Computed values

Compound, Symmetry, Case, experiment, Functional, Remark, Result
CsVOBrCl3, "P1, triclinic", -, -, HSE06 hybrid DFT, -, heat of formation -1.67 eV atom⁻¹
Zr6PtBiSb, "P-6, hexagonal", -, -, DFT (PBEsol), -, heat of formation -0.68 eV atom⁻¹
BaSrZnMoO6, "F-43m, cubic", -, -, DD-PBE0, -, computed minimum direct band gap 4.068 eV
Cd4MgBeSe5Te, Cm, -, -, AM05, doubtful: it includes the strain energy of another functional's geometry, heat of formation -0.60 eV atom⁻¹
LiZnAs, "F-43m, cubic", constrained to the LiZnP lattice, unstrained LiZnAs (F-43m): band gap 1.51 eV, PBEsol0, -, computed band-gap energy 2.06 eV
Sr2Mn2OTe2F2, "I4/mmm, tetragonal", constrained to the Sr2Mn2OSe2F2 lattice, -, r2SCAN meta-GGA, -, lowest q = 0 optical phonon frequency ν_opt (minus sign if imaginary) 82.46 cm⁻¹
HfNbFe, Imma, -, -, PET-OMat-S (machine-learned potential), -, G_Hill 58.37 GPa; Hill-averaged Young's modulus 157.2 GPa; νH 0.347; vL (polycrystal) 4.819 km/s; isotropic aggregate VS 2.334 km/s; elastic Debye temperature θD 304.3 K
CsCl-type CoAl, -, under biaxial strain of +1% in the (111) plane, -, MACE-MPA-0 (machine-learned potential), without LO-TO splitting, highest-frequency Γ mode without LO–TO splitting 291 cm⁻¹
ordered BaMnNiSb1.5As0.5, "C2, monoclinic", -, -, DFT (PBEsol), -, bulk elastic modulus 53 GPa
ordered Zn0.8Hg0.2Te, "R3m, rhombohedral", constrained to the Cd4HgTe5 lattice, -, MACE-MPA-0 (machine-learned potential), -, lowest q = 0 optical phonon frequency ν_opt (minus sign if imaginary) 24.14 cm⁻¹
Rb2SeCl4IBr, I4mm, -1.2% biaxial strain in the (110) plane, -, r2SCAN meta-GGA, -, cell volume per atom 31.5 Å^3/atom
BaAg2TiF8, "P2/m, monoclinic", under 8 GPa pressure, -, DFT (PBEsol), -, cell volume per atom 13.3 Å^3/atom
h-MgO, -, under 4 GPa pressure, "MgO (Fm-3m) at ambient pressure: volume 9.34 Å³/atom (296 K, diffraction)", rigid-ion Morse (force field), -, cell volume per atom 11.0 Å^3/atom
CdSiO3, "R-3, rhombohedral", -, CdSiO3 (phase not stated): formation enthalpy -1189 kJ/mol (298 K), DFT (PBEsol), -, heat of formation -2.11 eV atom⁻¹
Mg3TaN3, "Cmcm, orthorhombic", -, -, r2SCAN meta-GGA, -, distance from nitrogen to the furthest atom in its first coordination sphere 2.388 Å
CoMo3, "Immm, orthorhombic", -, -, DFT-LDA, doubtful: it includes the strain energy of another functional's geometry, heat of formation 0.21 eV atom⁻¹
CsHSe3, "P21, monoclinic", -, -, PBE0, -, cell volume per atom 33.7 Å^3/atom
Al3BP3As, "Pmm2, orthorhombic", -, -, DFT (PBEsol), -, G_Hill 53.68 GPa; Hill-averaged Young's modulus 135.0 GPa; νH 0.258; Vickers hardness (empirical model) 8.106 GPa; vL (polycrystal) 7.511 km/s
Ba3MgCd2O6, C2, -, -, MACE-MPA-0+D3(BJ) (machine-learned potential), -, bulk elastic modulus 71 GPa
CaGe, "Cmcm, orthorhombic", under biaxial strain of -3% in the (001) plane, "CaGe (Cmcm): a = 4.57, b = 10.832, c = 3.998 Å (single crystal, 200 K, single-crystal X-ray diffraction, on the paper's own axes)", r2SCAN meta-GGA, -, cell length a 4.419 Å; b lattice parameter 10.45 Å; lattice parameter c 4.076 Å; mass per unit volume 3.977 g cm⁻³; mean nearest-neighbour distance 2.796 Å; min. Ge–1NN distance 2.583 Å
Zr6Si2Al, "P-62m, hexagonal", -, -, DFT-LDA, -, heat of formation -0.58 eV atom⁻¹
WNi4, "I4/m, tetragonal", -, -, r2SCAN meta-GGA, -, resistivity ρ at 300 K 26.3 micro-ohm cm
ZnSnTe2, "R-3m, rhombohedral", -, -, LDA+SOC, -, cell volume per atom 25.8 Å^3/atom
SrOs2O6, "P-31m, trigonal", under biaxial strain of +1% in the (0001) plane, -, r2SCAN meta-GGA, -, lowest q = 0 optical phonon frequency ν_opt (minus sign if imaginary) 101.5 cm⁻¹
CoPt5Cu6, "P-62m, hexagonal", -, -, HSE06 hybrid DFT, doubtful, excess enthalpy over a mechanical mixture of P63/mmc CoCu and P63/mmc PtCu -16.64 meV atom⁻¹
TaNiSi, "F-43m, cubic", -, -, r2SCAN meta-GGA, -, lowest q = 0 optical phonon frequency ν_opt (minus sign if imaginary) 237.6 cm⁻¹
Hf4ZrCu, "P4/mmm, tetragonal", -, -, r2SCAN meta-GGA, -, "electronic DOS in a window of about ±0.2 eV centered on the Fermi energy 1.000 states/eV per atom; direction-averaged Drude plasma frequency 3.768 eV; basal-plane Drude plasma energy ħω_p 4.048 eV; bare c-axis plasma frequency ωp,c 3.134 eV; orientationally averaged ρλ figure of merit 12.69 10⁻¹⁶ Ω m²; ρ0λ within the basal plane 10.89 10⁻¹⁶ Ω m²"
AgCu2AsTe4, "I-42m, tetragonal", -, -, PBEsol+U, -, electronic DOS in a window of about ±0.2 eV centered on the Fermi energy 0.213 states/eV per atom
CdZn2Se3, P3m1, -, -, HSE06 hybrid DFT, -, computed minimum direct band gap 1.790 eV
TiCu5Sb, P4/mmm, -, -, HSE06 hybrid DFT, without LO-TO splitting, highest-frequency Γ mode without LO–TO splitting 244 cm⁻¹
Pb3Hf2ZrO9, "P3m1, trigonal", -, -, M08-HX, -, computed minimum direct band gap 6.861 eV
tetragonal CsN3, "I4/mcm, tetragonal", -, formation enthalpy -9.92 kJ/mol, r2SCAN meta-GGA, -, heat of formation -0.19 eV atom⁻¹